According to DFT (PBE), nickel (Ni) (Fm-3m, no. 225) has a density of states N(E) averaged over approximately E_F ± 0.2 eV of 1.673 states/eV per atom, an average v_F of 2.822 10⁵ m/s, a degree of spin polarisation around E_F of -78.99 % and a highest spin moment of any atom of 0.656 μB. Experimentally, it has an ordered moment of 0.62 μB (for Ni, neutron scattering).
According to non-SCC DFTB (tight binding), orthorhombic tridymite (silica) (C2221, no. 20) has a cell volume per atom of 14 Å³ per atom. Experimentally, it has a volume of 15.08 Å³/atom (diffraction).
At the r2SCAN meta-GGA level, h-magnesium oxide (P63/mmc, no. 194) (4 GPa) shows a lowest optical phonon frequency at Γ (imaginary shown as negative) of 301.0 cm⁻¹.
According to SevenNet-0 (machine-learned potential), Li2O (Pn-3m) (remark: doubtful: the cell is unstable against strain in DFT) has a c11 of 53.24 GPa, a c12 of 57.22 GPa and a c44 of 23.14 GPa.